Calculated properties

formula; space group; theory; remark; bulk/shear modulus ratio; speed of sound (longitudinal) [km/s]; transverse sound velocity [km/s]; average sound velocity [km/s]; T_Debye [K]; minimum phonon thermal conductivity [W/(m·K)]; lab value
hexagonal Ti6CoSb2; P-62m; r2SCAN; metallic, and in good metals electrons carry most of the heat; 1.79; 5.85; 3.31; 3.68; 424; 1.0; -
trigonal LaMg5Sb4; P-3m1; r2SCAN+rVV10; metallic, and in good metals electrons carry most of the heat; 2.42; 4.12; 2.13; 2.38; 235; 0.51; -
NdPO4; P6222; r2SCAN; -; 1.94; 6.47; 3.58; 3.99; 475; 1.2; -
rhombohedral YMg2Al9; R-3m; r2SCAN; metallic, and in good metals electrons carry most of the heat; 2.25; 6.52; 3.44; 3.85; 433; 1.1; -
monoclinic Ti8PdSn2; C2/m; r2SCAN; metallic, and in good metals electrons carry most of the heat; 2.51; 5.35; 2.73; 3.05; 349; 0.89; -
rutile-type SiO2; -; r2SCAN; -; 1.37; 12.0; 7.28; 8.04; 1208; 3.8; longitudinal speed of sound = 11.7 km/s (stishovite, 298 K, isotropic average from elastic moduli), transverse speed of sound = 7.405 km/s (stishovite, single crystal, 298 K, Hill average from single-crystal constants, Brillouin scattering), mean speed of sound = 7.864 km/s (measured elastic constants), Debye temperature = 1217 K (stishovite, 298 K, from elastic constants, from room-temperature elastic moduli)
Mg3SiO4F2 norbergite; -; r2SCAN; -; 1.67; 8.28; 4.78; 5.31; 721; 2.1; -
orthorhombic Ti4Co3Zn; Pmmm; r2SCAN; metallic, and in good metals electrons carry most of the heat; 1.90; 6.22; 3.46; 3.85; 478; 1.3; -
orthorhombic Sc2RhCuAl4; Amm2; r2SCAN; metallic, and in good metals electrons carry most of the heat; 1.72; 6.63; 3.79; 4.21; 491; 1.2; -
hexagonal LaAgSi; P6_3mc; r2SCAN; metallic, and in good metals electrons carry most of the heat; 1.76; 4.66; 2.65; 2.95; 305; 0.67; -
monoclinic La2CoCu2; C2/m; r2SCAN; metallic, and in good metals electrons carry most of the heat; 3.53; 3.32; 1.51; 1.70; 180; 0.45; -
tetragonal La5AlS4; I4/m; r2SCAN+rVV10; metallic, and in good metals electrons carry most of the heat; 1.85; 4.88; 2.73; 3.04; 303; 0.64; -
tetragonal UCo2Ge2; I4/mmm; r2SCAN; metallic, and in good metals electrons carry most of the heat; 1.90; 4.68; 2.60; 2.90; 342; 0.87; -
monoclinic Sr2PdGaN; P2_1/m; r2SCAN; metallic, and in good metals electrons carry most of the heat; 2.77; 3.67; 1.81; 2.03; 213; 0.50; -
orthorhombic Ca5LaAg6; Cmmm; r2SCAN; metallic, and in good metals electrons carry most of the heat; 2.31; 3.55; 1.86; 2.08; 210; 0.47; -
tetragonal FeCo2InC; P4/mmm; r2SCAN; metallic, and in good metals electrons carry most of the heat; 2.13; 5.96; 3.20; 3.58; 472; 1.4; -
PbBiCu4FeS6; Pmc21; r2SCAN; -; 2.42; 4.16; 2.15; 2.40; 267; 0.65; -
triclinic BaBiVO5; P-1; r2SCAN; -; 1.45; 3.28; 1.97; 2.18; 251; 0.60; -
BaMgAgBi2; I-4m2; r2SCAN+rVV10; metallic, and in good metals electrons carry most of the heat; 3.34; 2.81; 1.30; 1.46; 140; 0.31; -
cubic ScPtAs; F-43m; r2SCAN; -; 2.57; 4.67; 2.36; 2.65; 294; 0.73; -
La3Sn4; Cmcm; r2SCAN; metallic, and in good metals electrons carry most of the heat; 1.71; 3.87; 2.22; 2.46; 232; 0.46; -
tetragonal CrPd4Cu; P4/mmm; r2SCAN; metallic, and in good metals electrons carry most of the heat; 2.66; 4.91; 2.46; 2.76; 339; 0.93; -
orthorhombic LaFeGa4; Pmma; r2SCAN; metallic, and in good metals electrons carry most of the heat; 1.69; 4.35; 2.50; 2.78; 313; 0.75; -
orthorhombic MoCrAl2B2; Amm2; r2SCAN; metallic, and in good metals electrons carry most of the heat; 1.40; 8.57; 5.18; 5.73; 769; 2.1; -
C3H5KO4; P21/c; r2SCAN+rVV10; -; 2.35; 4.48; 2.33; 2.61; 365; 1.1; -
trigonal Ca2Au6Sn; P-3m1; r2SCAN; metallic, and in good metals electrons carry most of the heat; 5.52; 3.04; 1.16; 1.32; 141; 0.38; -
ScTaRh6; Fm-3m; r2SCAN; metallic, and in good metals electrons carry most of the heat; 1.85; 5.94; 3.33; 3.71; 452; 1.2; -
Mg2Ag3Sn2; Immm; r2SCAN; metallic, and in good metals electrons carry most of the heat; 3.39; 3.64; 1.67; 1.89; 203; 0.51; -
cubic Cs2PoI6; Fm-3m; r2SCAN+rVV10; -; 1.88; 2.15; 1.20; 1.34; 112; 0.20; -
tetragonal Ta4VRu3; P4/mmm; r2SCAN; metallic, and in good metals electrons carry most of the heat; 2.63; 5.22; 2.62; 2.94; 350; 0.93; -
monoclinic Ta2IrS6; C2/m; r2SCAN+rVV10; metallic, and in good metals electrons carry most of the heat; 1.69; 3.44; 1.98; 2.19; 242; 0.57; -
tetragonal Mn3FeN4; I-42m; r2SCAN; metallic, and in good metals electrons carry most of the heat; 2.96; 6.55; 3.16; 3.55; 475; 1.4; -